| compound | space group | case | method | remark | result | lab value |
|---|---|---|---|---|---|---|
| Sr2PdO3 | - | (001) film, about 13 Å thick | DFT-PBEsol | - | ionization energy 2.86 eV | - |
| CoMn | R-3m, No. 166 | - | MEAM (force field) | - | average volume per atom 11.5 A^3/atom | - |
| CoCuAl2 | P4/mmm, No. 123 | - | MACE-MPA-0 (machine-learned potential) | - | compression modulus 157 GPa | - |
| Li2MgSi | P-43m, No. 215 | neutral Li vacancy (VLi) (site 2 of 3), 32-atom cell, from the pure elements | PET-OMAD-S (machine-learned potential) | - | formation energy E_f 0.66 eV | - |
| TiMoSi2(100) surface | Imm2, No. 44 | 6.2 Å film | DFT-PBEsol | - | mean nearest-neighbour (NN) spacing 2.495 Å; separation of the film's two opposite outermost atomic planes 4.537 Å; min. internuclear distance 2.463 Å | - |
| ZnCd2Se2Te(11-20) surface | P3m1, No. 156 | 4.4 Å film | DFT-PBE | - | CBM depth below vacuum 3.67 eV | - |
| In2SeS | P3m1, No. 156 | 2D form, 1 layer | PBE+D3(BJ) | doubtful | ionization energy 6.31 eV | - |
| InGaS2 | R3m, No. 160 | - | PBE+D3(BJ) | - | calculated largest gap near E_F 0.946 eV; calculated energy of the lowest unoccupied state relative to the highest occupied state 0.946 eV | - |
| rock-salt lead selenide(110) surface | - | 8.8 Å film | DFT (LDA) | doubtful: it includes the strain energy of another functional's geometry | surface energy γ 0.44 J/m² | - |
| NbVP2(010) surface | Imm2, No. 44 | 9.9 Å film | DFT-PBE | - | surface energy γ 2.60 J/m² | - |
| titanium dioxide | C2221, No. 20 | F-for-O substitution (FO) (site 3 of 3), 1 in 24 | B3LYP | doubtful | total spin magnetic moment of the cell 1 μB | - |
| Mg3ZnO4 | Pm-3m, No. 221 | Cu-for-Zn substitution (CuZn), 1 in 4 | DFT-PBEsol | - | substitution energy 2.08 eV | - |
| 3R-molybdenum disulfide | R3m, No. 160 | - | DFT (LDA) | - | calculated minimum direct energy gap 1.766 eV | - |
| NaTl | Fd-3m | (001) surface, 11.2 Å film | PBE+D3(BJ) | - | WF 2.94 eV | - |
| GaAl2P3(100) surface | I-4m2, No. 119 | 3.9 Å film | PBE+D3 | - | ionization energy 5.72 eV | - |
| B8P3N5 | Cm | - | SevenNet-l3i5 (machine-learned potential) | doubtful: it relaxed to a cell whose proportions differ from the given one's by over 8% | compression modulus 215 GPa | - |
| CdGeI4 | Pm, No. 6 | - | PBE+D3(BJ) | - | calculated energy band gap 1.83 eV | - |
| Al3GaP3As | Amm2, No. 38 | - | DFT-PBEsol | - | ΔH_f -0.50 eV atom⁻¹ | - |
| Cd5Se4Te | I-4m2 | (100) surface, 6.7 Å film | TPSS | - | calculated minimum direct energy gap 1.403 eV | CdSe0.8Te0.2 (alloy, P63mc): band gap = 1.56 eV (film, optical absorption) |
| NaBiTe2(11-20) surface | R-3m, No. 166 | 4.5 Å film | DFT-PBE | - | ionization energy 4.82 eV | - |
| WMo3(0001) surface | R-3m, No. 166 | 5.4 Å film | rSCAN | doubtful: it includes the strain energy of another functional's geometry | surface energy γ 3.38 J/m² | - |
| Sn2S3Se | Imm2, No. 44 | - | DFT-r2SCAN | - | a 7.431 Å; lattice constant b 7.530 Å; unit-cell edge length c 10.54 Å | - |
| GeSi4C5 | Imm2 | - | DFT-r2SCAN | - | a 3.110 Å; lattice constant b 15.55 Å; unit-cell edge length c 4.396 Å | - |
| Al2TeSe | - | 2D form | HSE03 | - | calculated largest gap near E_F 2.371 eV; calculated energy of the lowest unoccupied state relative to the highest occupied state 2.371 eV | - |